* As2S3 in R3c: HSE06 hybrid DFT computed minimum direct band gap 2.28 eV [lab value: As2S3 (phase not stated): smallest direct gap 2.9 eV (single crystal, optical absorption and reflectivity)]
* LuSb3O8 in C2: HSE06 hybrid DFT computed minimum direct band gap 4.25 eV
* MgIn2S4 in P-3m1: HSE06 hybrid DFT computed minimum direct band gap 2.03 eV
* MgH2P2O5 in I41: DFT (PBE) computed minimum direct band gap 6.33 eV
* ScNbO4 in I41md: HSE06 hybrid DFT computed minimum direct band gap 4.36 eV [lab value: ScNbO4 (monoclinic wolframite-type, P2/c): band gap 4.8 eV (powder, UV-vis diffuse reflectance)]
* SnSi2Br4 in P-3m1: HSE06 hybrid DFT computed minimum direct band gap 1.94 eV
* La2NBr3 in Ibam: r2SCAN+rVV10 computed minimum direct band gap 3.54 eV
* TlInP2Se6 in R-3: HSE06 hybrid DFT computed minimum direct band gap 1.45 eV
* Tl3BaInTe3 in Fmm2: HSE06 hybrid DFT computed minimum direct band gap 0.63 eV
* Ca3Al2Ir2O12 in P1: r2SCAN+rVV10 computed minimum direct band gap 0.35 eV
* Cs2LiLaF6 in Fm-3m: r2SCAN0 computed minimum direct band gap 10.79 eV, mass density 4.88 g/cm3, energy above the lowest-energy combination of other phases 77 meV/atom
* Cs2Zn3TeS3 in C2/m: HSE06 hybrid DFT computed minimum direct band gap 1.97 eV
* LiBC in P63/mmc: HSE06 hybrid DFT computed minimum direct band gap 1.95 eV, mass density 2.19 g/cm3, energy above the lowest-energy combination of other phases -100 meV/atom
* CsBOS in Pnma: r2SCAN+rVV10 computed minimum direct band gap 3.03 eV
* Ir4Se3Br6 in P1: HSE06 hybrid DFT computed minimum direct band gap 2.16 eV
* BeHCl in C2221: HSE06 hybrid DFT computed minimum direct band gap 7.02 eV